{"compound": "tetragonal CeMnSi", "space_group": "P4/nmm", "method": "DFT-r2SCAN", "atomic volume [Å3/atom]": 21.0}
{"compound": "orthorhombic La5Pt2Si2", "space_group": "Cmce", "method": "DFT-r2SCAN", "atomic volume [Å3/atom]": 27.3}
{"compound": "tetragonal AuBa2MgPt", "space_group": "P4/nmm", "method": "DFT-r2SCAN", "atomic volume [Å3/atom]": 31.8}
{"compound": "trigonal CaGa2Ge2", "space_group": "P-3m1", "method": "DFT-r2SCAN", "atomic volume [Å3/atom]": 21.6}
{"compound": "CuPdBr6", "space_group": "C2/m", "method": "r2SCAN+rVV10", "atomic volume [Å3/atom]": 27.1}
{"compound": "monoclinic ordered CaSe0.75S0.25", "space_group": "P2/c", "method": "r2SCAN+rVV10", "atomic volume [Å3/atom]": 25.0}
{"compound": "triclinic C18H17BrO2S", "space_group": "P-1", "method": "r2SCAN+rVV10", "atomic volume [Å3/atom]": 9.8}
{"compound": "orthorhombic Mg2Pt5Sn", "space_group": "Pbam", "method": "DFT-r2SCAN", "atomic volume [Å3/atom]": 15.8}
{"compound": "tetragonal Bi2CsIn2", "space_group": "I4/mmm", "method": "r2SCAN+rVV10", "atomic volume [Å3/atom]": 38.0}
{"compound": "triclinic AuPd8Pt3", "space_group": "P-1", "method": "DFT-r2SCAN", "atomic volume [Å3/atom]": 15.2}
{"compound": "Au(H5O2)(NO3)4·H2O", "space_group": "C2/c", "method": "r2SCAN+rVV10", "atomic volume [Å3/atom]": 9.9}
{"compound": "tetragonal IrRh3Si4Y2", "space_group": "P-4m2", "method": "DFT-r2SCAN", "atomic volume [Å3/atom]": 16.3}
{"compound": "tetragonal Al2Ni4ScTi", "space_group": "P4/mmm", "method": "DFT-r2SCAN", "atomic volume [Å3/atom]": 13.0}
{"compound": "triclinic F6I2Sb", "space_group": "P-1", "method": "r2SCAN+rVV10", "atomic volume [Å3/atom]": 19.3}
{"compound": "monoclinic ordered Cs0.5Li0.5ZnCl3", "space_group": "C2/c", "method": "r2SCAN+rVV10", "atomic volume [Å3/atom]": 26.4}
{"compound": "monoclinic Ag3InMg", "space_group": "P21/c", "method": "DFT-r2SCAN", "atomic volume [Å3/atom]": 18.9}
{"compound": "tetragonal Au5Li2Pt", "space_group": "I4/mmm", "method": "DFT-r2SCAN", "atomic volume [Å3/atom]": 15.9}
{"compound": "Ca2MnNi4As3", "space_group": "P-4m2", "method": "DFT-r2SCAN", "atomic volume [Å3/atom]": 15.9}
{"compound": "orthorhombic AlLa2Zn", "space_group": "Pmm2", "method": "DFT-r2SCAN", "atomic volume [Å3/atom]": 26.1}
{"compound": "monoclinic BiPd4Sb", "space_group": "C2/m", "method": "DFT-r2SCAN", "atomic volume [Å3/atom]": 17.9}
{"compound": "tetragonal AsPt5Zr", "space_group": "P4/mmm", "method": "DFT-r2SCAN", "atomic volume [Å3/atom]": 16.6}
{"compound": "La4Rh2In5", "space_group": "P2/m", "method": "DFT-r2SCAN", "atomic volume [Å3/atom]": 27.2}
{"compound": "triclinic Li6Np2O7", "space_group": "P-1", "method": "r2SCAN+U", "atomic volume [Å3/atom]": 12.3}
{"compound": "tetragonal IrSc2Zn", "space_group": "P4/mmm", "method": "DFT-r2SCAN", "atomic volume [Å3/atom]": 17.3}
{"compound": "monoclinic Au2HfTe3", "space_group": "P21/m", "method": "r2SCAN+rVV10", "atomic volume [Å3/atom]": 27.3}
{"compound": "monoclinic BaCuNpSe3", "space_group": "P21/m", "method": "r2SCAN+rVV10", "atomic volume [Å3/atom]": 26.5}
{"compound": "orthorhombic F11Hf2Y", "space_group": "Ibam", "method": "DFT-r2SCAN", "atomic volume [Å3/atom]": 14.4}
{"compound": "La12Ni6O25", "space_group": "C222", "method": "r2SCAN+U", "atomic volume [Å3/atom]": 13.3}
{"compound": "tetragonal Ba4Bi2N", "space_group": "I4/mmm", "method": "r2SCAN+rVV10", "atomic volume [Å3/atom]": 37.3}
{"compound": "Tl2ZrSi3O9", "space_group": "P63/m", "method": "DFT-r2SCAN", "atomic volume [Å3/atom]": 14.6}
{"compound": "orthorhombic MnSi2Zr", "space_group": "Immm", "method": "DFT-r2SCAN", "atomic volume [Å3/atom]": 14.8, "expt.": "volume = 14.72 Å³/atom (diffraction)"}
{"compound": "Cs2HgPtCl6", "space_group": "I4/mmm", "method": "r2SCAN+rVV10", "atomic volume [Å3/atom]": 29.4}